Co$_{2}$Pt (space group C2/m, #12), moments alternating up-down-up-down by LDA => net spin moment 0.0 μB per atom
BaPdSe$_{2}$O$_{6}$ (space group C2/c, #15) by DD-RSH-CAM => calculated energy gap 5.5 eV; vs measured: band gap 2.15 eV (powder, diffuse reflectance absorption edge)
C$_{8}$H$_{6}$N$_{2}$S$_{6}$ (space group P2$_{1}$/c, #14), at 1.5 GPa by r²SCAN+D3(BJ) => mean atomic volume 12 Å³ per atom; vs measured: C8H6N2S6 (P21/c) at ambient pressure: volume 13.60 Å³/atom (150 K, diffraction)
1T-HfSe2 (space group P-3m1), +4.5% uniaxial strain along [1-100] by r²SCAN+rVV10 => calculated minimum direct band gap 1.430 eV; vs measured: unstrained HfSe2 (1T, P-3m1): smallest direct gap 2.02 eV (reflectivity)
V$_{4}$Ru$_{8}$Ga$_{3}$Si (space group Pmmm, #47), -3% uniaxial deformation along [010], cell otherwise fixed by PET-OMat-S (machine-learned potential) => ΔE vs. the undeformed cell 14.67 meV atom⁻¹, uniaxial tensile stress (negative in compression) -12.05 GPa
Ta$_{2}$RuPt (space group Cmmm, #65) by r2SCAN => formation energy -0.5 eV atom⁻¹
Mg2LaAu2Ga2 (space group R-3m) by PET-MAD-S 1.6 (machine-learned potential) => incompressibility 81 GPa
UNi$_{4}$Sn (space group F$\bar{4}$3m, #216) by PBEsol+SOC (remark: doubtful) => net spin moment 0.0 μB per atom
Ca$_{4}$GeTe$_{2}$S$_{3}$ (space group C2, #5), uniaxial [100] strain of -1.6% by r2SCAN => ΔE vs. the undeformed cell 1.845 meV atom⁻¹, uniaxial tensile stress (negative in compression) -1.314 GPa
Sr$_{2}$Ca$_{2}$Sb$_{2}$Te (space group I4/mmm, #139) by PET-OMAD-S (machine-learned potential) => lowest zone-center optical phonon frequency (negative if imaginary) -47.85 1/cm
Pb$_{3}$SeTe$_{2}$ (space group I4/mmm, #139) by evGW@r²SCAN => optical absorption threshold at 10 per micron 1.555 eV, optical reflectance for 589 nm light 60.11 %, refractive index at a wavelength of 589 nm 6.561, k at 589 nm 2.935, refractive index at a wavelength of 193 nm 1.249, k at 193 nm 1.186
Zr$_{2}$PdMn$_{3}$Al$_{2}$ (space group P3m1, #156), +1.6% biaxial strain in (10$\bar{1}$0), no Poisson relaxation by SevenNet-0 (machine-learned potential) => ΔE vs. the undeformed cell 5.476 meV atom⁻¹, average of the two in-plane principal stresses (tension taken as positive) 3.066 GPa
Cs$_{2}$Hg$_{2}$Br$_{2}$I$_{3}$Cl (space group Pm, #6), uniaxial [001] strain of -1.6% by SevenNet-0 (machine-learned potential) (remark: doubtful: it relaxed to a cell whose proportions differ from the given one's by over 8%) => ΔE vs. the undeformed cell 0.140 meV atom⁻¹, uniaxial tensile stress (negative in compression) -0.058 GPa
Ga$_{4}$SbAs$_{3}$ (space group Cm, #8), uniaxial [001] strain of +3% by LDA => mean atomic volume 24 Å³ per atom
FeMn (space group R$\bar{3}$m, #166) by BEEF-vdW (remark: not the ground state; doubtful) => calculated energy gap 0.0 eV
SrAu3Sn (space group P4/nmm) by HSE06 => formation energy -0.5 eV atom⁻¹